Simulation summary

PET-MAD-S 1.6+D3(BJ) (machine-learned potential) run on GaIn3As3Sb [Cm] (remark: without LO-TO splitting) finished: ω_max(Γ) = 230 1/cm
MACE-MPA-0 (machine-learned potential) run on 2H delafossite copper gallium oxide (remark: without LO-TO splitting) finished: ω_max(Γ) = 663 1/cm [measured: CuGaO2 (rhombohedral delafossite, R-3m): highest zone-centre phonon = 729 cm⁻¹ (Raman spectroscopy)]
MACE-MPA-0 (machine-learned potential) run on Sr2Pd4As3Pb [P-4m2], biaxially strained by -2.25% in the (110) plane finished: strain energy per atom = 6.176 meV per atom, average in-plane stress (tensile positive) = -2.022 GPa
DFT-HSE06 run on Ga4PdCo2Ir [R-3m] (remark: doubtful) finished: volume = 13.6 Å³ per atom
SevenNet-0 (machine-learned potential) run on CuGeF6 [P-31c] (remark: without LO-TO splitting) finished: ω_max(Γ) = 586 1/cm
BLYP run on CuAu6In2 [C2/m] (remark: doubtful: it includes the strain energy of another functional's geometry) finished: formation energy per atom = 0.04 eV per atom
DFT-PBEsol run on InAl4As4Sb [I-4m2] finished: compression modulus = 64 GPa
DFT-HSE06 run on GaFe3N [Cmcm], biaxially strained by +1.5% in the (001) plane finished: electronic DOS in a window of about ±0.2 eV centered on the Fermi energy = 0.222 states/eV per atom, spin polarisation near the Fermi level = -14.63 %, largest local magnetic moment (spin contribution) = 3.267 Bohr magnetons